Calculated properties

Hg₂GeTe₄ [No. 82] by DFT-PBEsol (remark: doubtful: the gap is so narrow that the bands may be inverted) → electron band mass 0.04 m0
Nb2V3Fe [R-3m], +0.8% biaxial strain in the (0001) plane by DFT-PBEsol → average volume per atom 14 A^3/atom
Pd-Al compound Pd₃Al [No. 194] by MACE-MPA-0 (machine-learned potential) → E_f -0.6 eV per atom
NiRh7Pd2 [C2], -0.8% biaxial strain in the (001) plane by DFT-PBEsol → net magnetic moment μ 0.0 Bohr magnetons per atom
cesium mercury selenide Cs₂HgSe₂ [No. 12], -1.2% (001) biaxial strain by WC → average volume per atom 41 A^3/atom [observed: unstrained Cs2HgSe2 (Pbam): volume 39.83 Å³/atom (100 K, diffraction)]
barium strontium silver phosphide BaSrAgP [No. 216] by PET-MAD-S 1.6 (machine-learned potential) (remark: without LO-TO splitting) → maximum zone-center phonon frequency (no LO-TO splitting) 143 1/cm
Ru-Cu-Al compound RuCu₂Al₄ [No. 65] by DFT-r2SCAN → E_f -0.4 eV per atom
BaZrO₃ (barium zirconate) [No. 140] by DFT-PBEsol → strong-absorption edge at α = 10 × 10⁴ cm⁻¹ 4.082 eV, reflectance at 589 nm 16.04 %, refractive index at 589 nm 2.336, extinction coefficient κ (λ = 589 nm) 0.000, refractive index at 193 nm 2.263, extinction coefficient κ (λ = 193 nm) 1.808
Nb-V-Mo compound Nb₂V₃Mo₂ [No. 166] by DFT-r2SCAN → average volume per atom 15 A^3/atom
tungsten tin sulfide WSn₂S₆ [No. 12], fixed WV₂S₆ cell by r2SCAN+rVV10 → calculated energy gap 0.0 eV
tantalum bismuth phosphide Ta₆Bi₂P [No. 189] by SCAN+rVV10 → average volume per atom 18 A^3/atom
β1-Cu3Al [Fm-3m], -1.5% biaxial strain in the (110) plane by EAM (force field) → average volume per atom 11 A^3/atom
titanium tin selenide TiSn₃Se₈, isolated sheet, in-plane uniaxial ε = +0.75%, ⊥ shortest lattice translation by DFT-HSE06 → calculated energy gap 0.5 eV
Rb₂Cd₂SbBi [No. 99], fixed Rb₂Cd₂AsBi cell by DFT-r2SCAN → C33 46.70 GPa, C44 6.07 GPa, Hill-averaged Poisson ratio 0.332, longitudinal sound velocity v_l (polycrystalline) 2.788 km s⁻¹, polycrystalline transverse sound velocity 1.399 km s⁻¹, θ_D from elastic constants 145.8 K
2H-tungsten diselenide, [11̄00]–[112̄0] shear strain: +1.12% by DFT (LDA) (remark: doubtful) → electron band mass 0.45 m0
Au6CdSb [Pmm2] by PET-OMat-S (machine-learned potential) → K_0 108 GPa
cobalt germanide Co₅Ge [No. 164], at a pressure of 10 GPa by DFT-PBEsol → average volume per atom 10 A^3/atom
cadmium lead zinc oxide CdPb₂ZnO₄ [No. 44], at a pressure of 2.5 GPa by DFT-r2SCAN (remark: doubtful) → electron band mass 0.26 m0
NbTa3Co7Cu [P3m1] by MGGAC → mean density of states in a window of roughly ±0.4 eV centred on E_F 0.916 states/eV per atom, spin polarisation near the Fermi level 16.38 %, largest atomic spin magnetic moment 1.585 μB
calcium scandium copper germanide Ca₂ScCu₄Ge₃ [No. 115] by DFT (LDA) → calculated energy gap 0.0 eV
Sb₂STe₂ [No. 10], +2% [010] uniaxial strain by HSE06+D3 → average volume per atom 30 A^3/atom
Co-Rh-Ag compound CoRhAg₁₄ [No. 65] by DFT-PBEsol → E_f 0.1 eV per atom
Nb₂ZrS₄Te₂ [No. 164] by DFT (LDA) (remark: doubtful: it includes the strain energy of another functional's geometry) → E_f -1.2 eV per atom
Zr₄Pt₄SnGeSi₂ [No. 6] by GW (G₀W₀@r2SCAN) → calculated energy gap 1.6 eV